How well do first-principles methods describe Zr2CoH5 (P4/ncc)?

Volume. Calculations give 8.38 Å³/atom with r²SCAN. In the lab it is 8.40 Å³/atom (diffraction).